First-principles data

orthorhombic silver bismuth telluride (AgBiTe2) (space group Pnma) by r2SCAN+rVV10 → volume per atom 32.2 Å³ per atom [measured: AgBiTe2 (P-3m1): volume = 29.89 Å³/atom (diffraction)]
tetragonal ordered Hf0.5Zr2.5In2 (space group P4/mmm) by r2SCAN meta-GGA → bare Drude plasma energy 4.17 eV, lowest bare plasma energy over all polarisations 2.43 eV, energy of the lowest plasmon mode 14.42 eV, absorptance averaged over the solar spectrum in the opaque limit 45 %, visible light transmission (VLT) through a 10 nm film 27 %, energy width ΔE of the hyperbolic window 0.00 eV
monoclinic Pu3Au4Zn2 (space group C2/m) by r2SCAN meta-GGA → Pu 6d electron count per atom (filled states) 2.6, occupied Pu 6d band centre relative to EF -2.97 eV, Pu 5f electron count per atom (filled states) 5.5, occupied Pu 5f band centre relative to EF -1.06 eV, Au 5d electron count per atom (filled states) 9.6, occupied Au 5d band centre relative to EF -4.97 eV
Zr3SiC (space group Cmcm) by r2SCAN meta-GGA → B0 156 GPa
monoclinic Tl2CaMgCl6 (space group C2/m) by r2SCAN+rVV10 → theoretical bandgap 4.37 eV
orthorhombic Sr2AuNpS5 (space group Cmc21), 237Np nuclear gamma resonance (NGR) spectrum by r2SCAN meta-GGA → Np Mössbauer isomer shift with respect to NpAl2 -3 mm/s
hexagonal Zr4AlC2P (space group P-6m2) by r2SCAN meta-GGA → B0 147 GPa
rhombohedral HgMn3O7 (space group R-3) by r2SCAN+U → Hg 5d electron count per atom (filled states) 9.8, mean energy of the filled mercury 5d states measured from the valence band edge -4.98 eV, Mn 3d electron count per atom (filled states) 4.8, mean energy of the filled manganese 3d states measured from the valence band edge -3.99 eV, O 2p electron count per atom (filled states) 4.9, mean energy of the filled oxygen 2p states measured from the valence band edge -3.05 eV